As measured, unstrained Ti (P63/mmc) has a volume of 17.66 Å³/atom (diffraction). Within MEAM (force field), hexagonal close-packed Ti (-1% equibiaxial strain in (0001)) is found to have a cell volume per atom of 17.1 Å³/atom. Within r²SCAN+rVV10, In2NP in Pmc21 is found to have a cell volume per atom of 20.0 Å³/atom. MoWS2Te2 in P-6m2 was studied in LDA, where its cell volume per atom equals 20.1 Å³/atom. Within PET-OMat-S (machine-learned potential), AgZrGe in I4/mmm is found to have a cell volume per atom of 18.8 Å³/atom. Experiment gives unstrained PbSO3 (P21/m) a volume of 14.77 Å³/atom (diffraction). Within PET-OMat-S (machine-learned potential), scotlandite (PbSO3) (-1% [001] uniaxial strain) is found to have a cell volume per atom of 15.3 Å³/atom. SnNiCo2 in Fm-3m was studied in LDA, where its cell volume per atom equals 12.2 Å³/atom. Within EAM (force field), B2 MoW (relaxed from the CsCl structure type) is found to have a cell volume per atom of 15.9 Å³/atom. Li6AsO5Cl in F-43m (+0.75% equibiaxial strain in (001)) was studied in SevenNet-l3i5 (machine-learned potential), where its cell volume per atom equals 12.0 Å³/atom. HfMoN2 in P-3m1 was studied in PBEsol+SOC, where its cell volume per atom equals 10.7 Å³/atom. Within PBE, Si5C3 in P-43m (-3% biaxial strain in the (001) plane) is found to have a cell volume per atom of 12.2 Å³/atom. Within PBEsol, InCu2Au2Sb in I4mm is found to have a cell volume per atom of 17.7 Å³/atom. Within PET-OMAD-S (machine-learned potential), HfTiSi in P63/mmc is found to have a cell volume per atom of 16.4 Å³/atom. Within MACE-MPA-0 (machine-learned potential), MnFePtCo5 in Pmmm (-2% uniaxial strain along [010]) is found to have a cell volume per atom of 12.0 Å³/atom. Experimentally, AlRu (Pm-3m) has a volume of 13.39 Å³/atom (diffraction). B2 AlRu in Pm-3m was studied in r2SCAN, where its cell volume per atom equals 13.3 Å³/atom. Within LDA, In6Ag4K in P-6m2 is found to have a cell volume per atom of 22.3 Å³/atom. HfGeCSi in P3m1 was studied in PET-OMAD-S (machine-learned potential), where its cell volume per atom equals 17.7 Å³/atom. Ti2ZrHf3N6 in Pm (-0.75% equibiaxial strain in (001)) was studied in PET-OMAD-S (machine-learned potential), where its cell volume per atom equals 10.7 Å³/atom. Within SevenNet-0 (machine-learned potential), NbZr2N3 in I4/mmm (+0.5% [001] uniaxial strain) is found to have a cell volume per atom of 12.0 Å³/atom. VSbO3 in P4mm was studied in rev-vdW-DF2 (remark: not the ground state), where its cell volume per atom equals 12.1 Å³/atom. AgAu in Pm-3m was studied in EAM (force field), where its cell volume per atom equals 17.2 Å³/atom. In the lab, InAs (F-43m) at ambient pressure shows a volume of 27.79 Å³/atom (diffraction). Within MS2, InAs in F-43m (at 3 GPa) is found to have a cell volume per atom of 27.0 Å³/atom. Experimentally, Cu (Fm-3m) has a volume of 11.49 Å³/atom (180 K, diffraction). Within optB88-vdW, hcp Cu is found to have a cell volume per atom of 12.2 Å³/atom. Measurements on Pt2Na (Fd-3m) at ambient pressure find a volume of 17.45 Å³/atom (diffraction). cubic Laves phase Pt2Na (under 2.5 GPa pressure) was studied in MACE-MPA-0 (machine-learned potential), where its cell volume per atom equals 17.5 Å³/atom. Within LDA, AlRuTi5C3 in R3m (+2% [0001] uniaxial strain) is found to have a cell volume per atom of 12.2 Å³/atom. Within optB88-vdW, MoTeSe in R3m (+3% equibiaxial strain in (0001)) is found to have a cell volume per atom of 25.0 Å³/atom. HfCdCu2O4 in C2/m (+1% equibiaxial strain in (001)) was studied in PBE, where its cell volume per atom equals 14.7 Å³/atom. Within PET-OMAD-S (machine-learned potential), Ag2Au5 in R-3m (-0.75% equibiaxial strain in (0001)) is found to have a cell volume per atom of 16.7 Å³/atom. SnGa in P63/mmc was studied in PBE, where its cell volume per atom equals 25.0 Å³/atom. Sn2LaKO6 in P4/mmm was studied in WC, where its cell volume per atom equals 13.3 Å³/atom. spinel Ge3N4 was studied in PBEsol, where its cell volume per atom equals 10.0 Å³/atom. Within BLYP+D3(BJ), Ba2Si in Fm-3m is found to have a cell volume per atom of 41.8 Å³/atom. NiCoFe2 in P4/mmm (-0.5% [001] uniaxial strain) was studied in EAM (force field) (remark: doubtful: it relaxed to a cell whose proportions differ from the given one's by over 8%), where its cell volume per atom equals 11.4 Å³/atom.